Calculated properties

[r²SCAN+rVV10] LiBiTe2 (Fd-3m): magnetic moment = 0.00 μB/atom
[HSE06] trigonal MgPb2F6 (P-3, #147): calculated minimum vertical gap between the valence and conduction bands = 6.30 eV
[r2SCAN] monoclinic V2O5 (Cm, #8), no spin: calculated minimum vertical gap between the valence and conduction bands = 1.88 eV [experimental value: V2O5 (Pmmn): smallest direct gap 2.3 eV (powder, diffuse reflectance)]
[r2SCAN] orthorhombic Au2EuNa (Amm2, #38): magnetic moment = 1.79 μB/atom
[r2SCAN] rhombohedral BeAu6Si (R-3, #148), no spin: formation energy per atom = 0.06 eV per atom
[PBE] CrBO3 (R-3c): shear modulus μ = 111 GPa, Young modulus = 280 GPa
[r²SCAN+rVV10] trigonal CdLi2Se2 (P3m1, #156): magnetic moment = 0.00 μB/atom
[PBE] rhombohedral BeCo3Ce2 (R-3m, #166): bulk modulus B0 = 122 GPa
[r²SCAN+D4] monoclinic P4S4 (P21, #4): formation energy per atom = -0.13 eV per atom [experimental value: P4S4 (phase not stated): formation enthalpy -170.5 kJ/mol (298 K)]
[r²SCAN+rVV10] trigonal Zr2NCl (P-3m1, #164): formation energy per atom = -1.79 eV per atom
[PBE+U, of the electrons alone] tetragonal CrSrF4 (I4/mcm, #140): refractive index n = 1.544, linear birefringence = 0.001
[r²SCAN+U] monoclinic CrCuF6 (P21/c, #14): maximum local moment m_max = 2.27 μ_B, saturation magnetisation μ_0M_s = 0.00 T, energy change from FM to the most stable non-FM ordering = -104 meV per magnetic atom
[HSE06] monoclinic BaGeH3 (C2/m, #12): calculated minimum vertical gap between the valence and conduction bands = 1.76 eV, mass per unit volume = 4.02 g/cm^3, energy relative to competing phases = 14 meV/atom
[DD-r²SCANH with spin-orbit coupling] rhombohedral In2AgS3Cl (R-3m, #166): excess of the smallest direct bandgap over the fundamental bandgap at the DD-r2SCANH level = 0.00 eV
[PBE] orthorhombic Pd4FeLa (Cmmm, #65): magnetic moment = 0.59 μB/atom
[r²SCAN+rVV10] monoclinic CrPS3 (C2/m, #12): maximum local moment m_max = 3.32 μ_B, saturation magnetisation μ_0M_s = 0.00 T, energy change from FM to the most stable non-FM ordering = -105 meV per magnetic atom
[r2SCAN] hexagonal Ni3LiSiB (P6/mmm, #191): calculated E_gap = 0.00 eV
[r2SCAN] tetragonal Fe4Ce2SiP3 (P4mm, #99): formation energy per atom = -0.80 eV per atom
[HSE06] Na2GeCl6 (Fm-3m): calculated minimum vertical gap between the valence and conduction bands = 3.01 eV
[r²SCAN+U] rhombohedral Mo2MnO7 (R-3, #148): volume = 19.6 Å^3/atom
[HSEsol] orthorhombic Cu2SiSe3 (Cmc21, #36): formation energy per atom = -0.43 eV per atom
[r²SCAN+rVV10] hexagonal H (P63/mmc, #194): volume = 13.2 Å^3/atom
[r2SCAN] BaIn2 (P63/mmc): mass per unit volume = 6.12 g/cm^3, energy relative to competing phases = 18 meV/atom, cohesive energy = 2.92 eV per atom, density of states at the Fermi energy = 0.04 per eV per atom
[r2SCAN] cubic KSbKr2F6 (Fm-3m, #225): calculated E_gap = 5.93 eV
[r²SCAN+rVV10] YbTa2Te4 (Pmm2): magnetic moment = 0.00 μB/atom
[PBE] rhombohedral Rh2Mo3Nb3 (R32, #155): calculated E_gap = 0.00 eV
[HSE06] monoclinic RbSeBr3 (P21/m, #11): calculated minimum vertical gap between the valence and conduction bands = 2.81 eV
[r²SCAN+rVV10] tetragonal CsAuI3 perovskite (I4/mmm): bulk modulus B0 = 16 GPa
[r2SCAN] monoclinic SnTl2S3 (C2/m, #12): formation energy per atom = -0.50 eV per atom
[r2SCAN] orthorhombic Cd3Li6As4 (Pmm2, #25): bulk modulus B0 = 48 GPa
[r2SCAN] monoclinic CuYBa2S4 (C2/m, #12): volume = 26.0 Å^3/atom
[G0W0@r²SCAN, before the exciton] FeOCl-type ZrNCl: calculated G₀W₀ quasiparticle gap (excitonic effects neglected) = 3.15 eV